Q: What does r2SCAN give for Y₄P₂Te₃ (P-43m)?
A: The E_f is -1.02 eV per atom.

Task: estimate the r2SCAN result for CdZnSSe (P3m1).
Answer: lowest zone-center optical phonon frequency (negative if imaginary) 45.67 1/cm

Task: estimate the LDA result for NiGa₂S₄ (C2/m) (+1.5% uniaxial strain along [010], other dimensions held).
Answer: largest local spin magnetic moment μ_spin 0.838 μ_B

Q: What does r2SCAN give for SiGe (P63/mmc)?
A: The density of states within about 0.2 eV of the Fermi energy is 0.324 states/eV per atom, the average v_F is 12.21 10⁵ m/s and the energy relative to the I-4m2 phase is 445.2 meV per atom.

Task: estimate the EAM (force field) result for WMoAl10 (P312) (+2% biaxial strain in the (0001) plane).
Answer: E_strain 4.454 meV per atom and average of the two in-plane principal stresses (tension taken as positive) 1.853 GPa

Q: What does PBE+U give for CsRbMnHgF₆ (P4/nmm)?
A: The theoretical band gap is 1.34 eV.

Q: What does RPBE+D3 give for PbSnPSb (R3m)?
A: The volume per atom is 37.4 A^3/atom.

Q: What does PBEsol give for Mg₃CdS₄ (P-43m) (-1.5% biaxial strain in the (111) plane)?
A: The lattice parameter along the a axis is 5.660 Å, the ρ is 2.873 g/cm³, the mean distance to the closest neighbouring atom is 2.439 Å, the shortest Mg nearest-neighbour distance is 2.428 Å, the first-shell Mg bond distance (max.) is 2.441 Å and the out-of-plane strain normal to (111) is 1.290 %.

Q: What does PBEsol give for GaAlPSb (Pmm2)?
A: The theoretical smallest direct gap is 0.316 eV.

Q: What does MACE-MPA-0+D3(BJ) (machine-learned potential) give for Sc₄AlN₅ (R-3m)?
A: The arithmetic mean of the Voigt and Reuss shear moduli is 162.9 GPa, the Hill-averaged Young's modulus is 393.5 GPa, the elastic stiffness constant C11 is 450.7 GPa, the elastic stiffness constant C12 is 125.2 GPa, the elastic stiffness constant C13 is 96.75 GPa and the elastic stiffness constant C33 is 479.0 GPa.

Task: estimate the PBE result for Hg₂Zn₅S₆Se (R3m) (-1.5% biaxial strain in the (0001) plane).
Answer: out-of-plane strain normal to (0001) 1.006 %

Q: What does PET-OMat-S (machine-learned potential) give for NiZnSn₂ (P-3m1)?
A: The arithmetic mean of the Voigt and Reuss shear moduli is 30.99 GPa, the Hill-averaged Young's modulus is 81.64 GPa, the elastic stiffness constant C11 is 113.1 GPa, the elastic stiffness constant C12 is 57.96 GPa, the elastic stiffness constant C13 is 47.72 GPa and the elastic stiffness constant C33 is 137.9 GPa.

Q: What does PBEsol give for Cu₂CoSnSe₄ (Fmm2) (-1.5% uniaxial strain along [001])?
A: The first-shell Sn bond distance (max.) is 2.637 Å and the average lateral strain is 0.585 %.

Task: estimate the AM05 result for SnGeSi₂O₈ (Imm2).
Answer: effective mass of electrons 0.31 m₀

Q: What does PW91 give for Li₃Ge (Fm-3m) (on the lattice of In3Ge)?
A: The average v_F is 5.478 10⁵ m/s.

As measured, MnAs (P63/mmc) has an ordered moment of 3.4 μB (NiAs type, for Mn).
Q: What does AM05 give for α-MnAs (P6₃/mmc)?
A: The density of states within about 0.2 eV of the Fermi energy is 0.742 states/eV per atom, the average v_F is 3.279 10⁵ m/s, the DOS spin polarization near E_F is -16.38 % and the largest local spin magnetic moment μ_spin is 2.439 μ_B.

Task: estimate the PBE result for a freestanding sheet of Sn₂STe (+4% biaxial strain in its plane).
Answer: ionization potential (IP) 4.50 eV

Q: What does PBEsol+U give for goethite (HFeO₂) (+3% biaxial strain in the (010) plane, other dimensions held) (remark: doubtful)?
A: The effective mass of electrons is 3.07 m₀.

Measurements on Al0.5Ga1.5O3 (alloy, monoclinic beta, C2/m) find a band gap of 5.15 eV (film, XPS energy loss onset).
Task: estimate the PBEsol result for AlGa₃O₆ (Cm).
Answer: theoretical band gap 2.65 eV

Q: What does GFN1-xTB (tight binding) give for GeSi₂N₄ (Pm)?
A: The effective mass of electrons is 0.88 m₀.

Task: estimate the HSE06@PBE result for Ga3AlSb4 (Cm) (+1.2% biaxial strain in the (001) plane).
Answer: theoretical smallest direct gap 0.690 eV

Q: What does PBE give for Pb₃SnRu₂O₉ (P4/mmm) (+1.5% biaxial strain in the (110) plane)?
A: The net magnetic moment μ is 0.26 μB per atom.

When unstrained AlAs (zincblende, F-43m) is measured, the bulk modulus is 77 GPa.
Q: What does PBEsol give for wurtzite AlAs (P6₃mc) (on the lattice of GaAs)?
A: The bulk modulus K is 72 GPa.

Task: estimate the PBE result for In₂O₃ (Pnma) (remark: doubtful: it includes the strain energy of another functional's geometry).
Answer: energy relative to the R-3c phase 203.1 meV per atom

Q: What does PBEsol give for Sr3GaNbO7 (I4mm)?
A: The lattice parameter along the a axis is 3.924 Å, the lattice parameter c is 20.92 Å, the ρ is 5.543 g/cm³, the mean distance to the closest neighbouring atom is 2.086 Å, the shortest Ga nearest-neighbour distance is 1.933 Å and the first-shell Ga bond distance (max.) is 1.974 Å.

Q: What does PET-OMat-S (machine-learned potential) give for V₂ReRu (Fm-3m)?
A: The lowest zone-center optical phonon frequency (negative if imaginary) is 146.5 1/cm.

Task: estimate the PBE result for In₂GaAlO₆ (P-6m2) (+0.75% uniaxial strain along [0001]).
Answer: volume per atom 11.8 A^3/atom

In the lab, ReSTe (F-43m) at ambient pressure shows a volume of 21.19 Å³/atom (diffraction).
Q: What does rev-vdW-DF2 give for ReSTe (R3m) (at 2 GPa)?
A: The volume per atom is 20.3 A^3/atom.

Task: estimate the r2SCAN result for NaAuC2N2 (R-3) (+1% biaxial strain in the (0001) plane, other dimensions held).
Answer: effective mass of electrons 0.28 m₀

Task: estimate the SCAN result for PbSrNb₂O₆ (P4/mmm).
Answer: density of states within about 0.2 eV of the Fermi energy 0.320 states/eV per atom

In the lab, unstrained ZrSiO4 (I41/amd) shows a volume of 10.97 Å³/atom (diffraction).
Q: What does PBEsol give for ZrSiO4 (I41/amd) (-0.75% uniaxial strain along [001])?
A: The volume per atom is 10.9 A^3/atom.

Task: estimate the SevenNet-0 (machine-learned potential) result for Ge₂ZrTiO₆ (R3m).
Answer: E_f -2.34 eV per atom